Calculated properties

## O8 Sn7 Zn1 in #25, -0.5% equibiaxial strain in (001)
r2SCAN+D3(BJ) results
electron effective mass: 0.42 m_e

## C1 Cr2 N1 Nb2 in #99, -3% uniaxial deformation along [100]
PBEsol results
lattice constant c: 7.246 Å
density: 7.997 g/cm³
mean distance to the nearest neighbour: 2.042 Å
shortest distance from N to its first shell of neighbours: 1.981 Å
longest distance from N to its first shell of neighbours: 2.268 Å
mean transverse strain: 0.807 %

## KIF2 in R-3m
PBE+D3(BJ) results
volume: 24 Å³/atom

## La1 Sb2 Te2 Y1 in #99
MACE-MPA-0 (machine-learned potential) results
volume: 30 Å³/atom

## ordered WGe$_{0.5}$Si$_{0.5}$ in #187
PET-MAD-S 1.6 (machine-learned potential) results
volume: 15 Å³/atom

## Cu1 Ga1 O4 Si1 in #9, +0.5% equibiaxial strain in (001)
r2SCAN results
electron effective mass: 1.07 m_e

## ordered SnS$_{1.5}$Se$_{0.5}$ in #156, +1.5% equibiaxial strain in (0001)
LDA (VWN) results
calculated smallest direct gap: 0.817 eV

## WMoO6 in P4/mmm, at 5 GPa
PET-MAD-S 1.6 (machine-learned potential) results
volume: 13 Å³/atom

## Nb2 Pd1 Si4 Ta1 in #6
MS2 results
density of states within about 0.2 eV of the Fermi level: 0.416 states/eV per atom

## W3MoS8 in P-6m2, +0.5% uniaxial strain along [1-100]
LDA results
calculated smallest direct gap: 1.431 eV
lab value: Mo0.25W0.75S2 (alloy, P63/mmc): band gap 2.27 eV (1 layer, 300 K, scanning tunnelling spectroscopy)

## caesium germanium chloride in #221, fixed CsGeBr$_{3}$ cell
r2SCAN results
electron effective mass: 0.25 m_e

## C1b MnPtSn, -2% equibiaxial strain in (111)
PBEsol results
calculated band gap: 0.0 eV

## 4H-SiC in P63mc, +1.5% biaxial strain in the (0001) plane
PBEsol results
calculated smallest direct gap: 3.240 eV
lab value: unstrained SiC (3C, F-43m): smallest direct gap 6.0 eV (298 K)

## zinc pyroarsenate in #12
PBE results
mean distance from the As site to its 4 nearest neighbours: 1.724 Å

## Cr1 Pt1 Te4 in #10, P = 8 GPa
rev-vdW-DF2 results
magnetic moment: 0.5 μB/atom

## Mg1 Pb1 S1 Se1 in #123
PET-OMat-S (machine-learned potential) results
volume: 25 Å³/atom